Simulation summary

| Compound | Space group | Case | Theory | Remark | Result | measured |
|---|---|---|---|---|---|---|
| MgMnO3 ilmenite | - | - | r2SCAN+U+rVV10 | - | density 4.40 g cm⁻³; signed distance to the hull of all other phases (positive above) -11 meV atom⁻¹ | - |
| AgGaTeSe | I2_12_12_1 | Cl_i center | the study of a defect (r2SCAN+rVV10, against HSE06's band edges) | - | E_form (mid-gap Fermi level, growth conditions favoring the defect) 1.76 eV; midgap interstitial formation energy E_form relative to the elemental phase 0.16 eV | - |
| Zn2SiO4 phase II | - | - | r2SCAN+rVV10 | - | K_0 151 GPa | - |
| InAsTe2 | R3m | - | r2SCAN+rVV10 | - | formation energy from the elements -0.06 eV/atom | - |
| LiSiON | Pca21 | - | r2SCAN meta-GGA | - | magnetic moment per atom 0.00 μB/atom | - |
| Gd2Tl | P6_3/mmc | - | r2SCAN meta-GGA | - | largest atom-resolved magnetic moment 7.66 μ_B; saturation magnetisation μ_0M_s 0.00 T; magnitude of the spin polarisation P at the Fermi energy 0.00 %; energy advantage of parallel spin alignment over the best alternative arrangement -5 meV per magnetic atom | - |
| Lu3B5O12 | Pmna | - | r2SCAN meta-GGA | - | K_0 211 GPa | - |
| RuAl2 | I4/mmm | - | r2SCAN meta-GGA | - | V/N 13.7 Å^3/atom | - |
| MnP-type CoP | - | - | DFT (PBEsol) | - | K_0 221 GPa | - |
| α-MoSi2 | I4/mmm | - | r2SCAN meta-GGA | - | magnetic moment per atom 0.00 μB/atom | - |
| NaPaO3 | Pm-3m | (310) surface | r2SCAN+rVV10 | perhaps lowered by a distortion | surface energy σ 1.08 J m-2 | - |
| BaAlBO4 | C2 | - | r2SCAN meta-GGA | - | ε_∞ (r2SCAN) 2.65 | - |
| Hg2BeTe3 | Cmc21 | - | HSE06 hybrid DFT | - | calculated E_g^dir 1.22 eV; bandgap calculated with spin–orbit coupling (SOC) 0.93 eV | - |
| TaMoBe4 | P-3m1 | - | r2SCAN meta-GGA | - | V/N 10.9 Å^3/atom | - |
| Y6Bi17RhO36 | P1 | - | r2SCAN meta-GGA | - | density 7.76 g cm⁻³; signed distance to the hull of all other phases (positive above) 108 meV atom⁻¹; E_coh 4.68 eV/atom | - |
| OsTe2 (100) | Pa-3 | - | r2SCAN meta-GGA | - | meta-GGA (r2SCAN) adsorption energy for *O 1.413 eV; r²SCAN adsorption energy of OOH 3.26 eV; ΔE(O*) − ΔE(OOH*) computed with r2SCAN -1.85 eV | - |
| 4H-SiC | - | start: r²SCAN | G0W0 from r2SCAN | - | min. E_g^dir (G0W0, r2SCAN start) 4.70 eV; E_g,dir − E_g (G0W0 on r2SCAN) 1.24 eV | SiC (3C, F-43m): smallest direct gap 6.0 eV (298 K) |
| MgB | R-3m | (0001) surface | r2SCAN meta-GGA | - | surface energy σ 0.94 J m-2 | - |
| In2TiO5 | Pnma | - | HSEsol | - | calculated E_g^dir 3.85 eV; density 6.43 g cm⁻³; signed distance to the hull of all other phases (positive above) 6 meV atom⁻¹ | density 6280 kg/m³ |
| ThCo2Ni3 | Cmmm | - | r2SCAN meta-GGA | - | formation energy from the elements -0.24 eV/atom | - |
| Pd4B (100) | C2/c | - | RPBE | - | adsorption energy of intact O2 (RPBE) -0.20 eV | - |
| orthorhombic FeTe2 | - | - | r2SCAN with spin-orbit coupling | - | electronic band gap (r2SCAN meta-GGA, SOC included) 0.40 eV | - |
| Zr3SnMo8O32 | C2 | - | r2SCANh | - | magnetic moment per atom 0.00 μB/atom | - |
| Ca6N2Te3 | R-3c | - | PBEsol ΔSCF, scaled to measurement | - | est. first 4f-to-5d transition energy of Ce(III) in absorption 2.12 eV | - |
| AgHg2InTe4 | I-42m | - | r2SCANh | - | formation energy from the elements -0.33 eV/atom | - |
| Y2Hf2N3 | C2/m | - | r2SCAN+rVV10 | - | V/N 15.0 Å^3/atom | - |
| CaNi2Zn3 | P6/mmm | - | r2SCAN meta-GGA | - | formation energy from the elements -0.31 eV/atom | - |
| Zr2GeN | P6_3/mmc | dilute As impurity | r2SCAN meta-GGA | - | ΔH_sol(As) -0.74 eV; heat of solution of arsenic at its solubility limit 0.47 eV; volume change per As solute atom -1.8 Å^3 | - |
| Mn2Fe5Al | R-3m | - | r2SCAN meta-GGA | - | calculated E_g 0.00 eV | - |
| VCuAl2 | P4/mmm | - | r2SCAN meta-GGA | - | largest atom-resolved magnetic moment 1.41 μ_B; saturation magnetisation μ_0M_s 0.00 T; magnitude of the spin polarisation P at the Fermi energy 0.00 %; energy advantage of parallel spin alignment over the best alternative arrangement -50 meV per magnetic atom | - |
| BaIn | R-3m | - | r2SCAN+rVV10 | - | magnetic moment per atom 0.00 μB/atom | - |
| Y12Si5S28 | P1 | - | HSE06 hybrid DFT | - | calculated E_g 2.66 eV | Y6Si2.5S14 (alloy, hexagonal, P63): band gap 2.4 eV |